DFT results

At the PBE level, CdMnTe2 in R-3m shows an E_f of -0.18 eV atom⁻¹.
According to MACE-MPA-0 (machine-learned potential), NbWO5 in I4mm has a volume of 19.2 A^3/atom.
At the MACE-MPA-0+D3(BJ) (machine-learned potential) level, In4TeSe2S in P3m1 (remark: without LO-TO splitting) shows a maximum zone-center phonon frequency (no LO-TO splitting) of 253 cm-1.
According to r²SCAN, TiP in P-6m2 has a net magnetization of 0.43 μB per atom.
According to MACE-MPA-0 (machine-learned potential), CdZn5S5Te in P3m1 (remark: without LO-TO splitting) has a maximum zone-center phonon frequency (no LO-TO splitting) of 314 cm-1.
At the r²SCAN level, Pt3NiGe2Si2 in Pm shows an average DOS within approximately ±0.4 eV of the Fermi level of 0.279 states/eV per atom.
According to GW (G0W0@PBE), 2H-lead(II) iodide (-3.6% biaxial strain in the (0001) plane) has a calculated minimum direct band gap of 3.061 eV. As measured, unstrained PbI2 (hexagonal, P-3m1) has a band gap of 2.32 eV (298 K).
At the HSE06 level, aluminium niobate in P-4m2 (on the lattice of ScNbO4) shows a calculated E_gap of 3.10 eV.
According to HSE06@PBE, ilmenite sodium antimonate in R-3 has a calculated minimum direct band gap of 4.451 eV. In the lab, it shows a band gap of 3.6 eV (ilmenite).
According to PBE, rutile germania (-2% biaxial strain in the (001) plane) has a lowest zone-center optical phonon frequency (negative if imaginary) of 147.6 cm-1, a relative permittivity εr (electronic contribution, averaged over directions) of 4.476 and a n∞ (orientational average) of 2.116. In the lab, unstrained GeO2 (P42/mnm) shows an electronic permittivity of 4.1 (in the basal plane). In the lab, unstrained GeO2 (tetragonal, rutile, P42/mnm) shows a refractive index of 2.05.
At the PET-OMAD-S (machine-learned potential) level, Sn2CGe in P-4m2 shows a Voigt–Reuss–Hill shear modulus of 30.62 GPa, an E_VRH of 81.39 GPa, a C11 of 118.2 GPa, a C12 of 50.80 GPa, a C13 of 66.82 GPa and a C33 of 109.1 GPa.
At the r2SCAN+D3(BJ) level, Mo3ReS4Te4 in Pm shows a d_min(Re–first shell) of 2.424 Å and a first-shell Re bond distance (max.) of 2.866 Å.
According to PBEsol, trizinc diantimonide in Pn-3m (remark: doubtful) has an average DOS within approximately ±0.2 eV of the Fermi level of 0.210 states/eV per atom.
According to PBEsol, ordered Mg0.5Zn0.5Te in P3m1 (+4.5% biaxial strain in the (11-20) plane, other dimensions held) (remark: doubtful) has a relative permittivity εr (electronic contribution, averaged over directions) of 7.455 and a n∞ (orientational average) of 2.731.
At the HSE06 level, In2Ga2P3As in R3m (+2% uniaxial strain along [0001]) shows a calculated E_gap of 0.87 eV.
At the SevenNet-l3i5 (machine-learned potential) level, Co5Pt2SiGe3 in P-6m2 (at 6 GPa) shows a volume of 13.4 A^3/atom.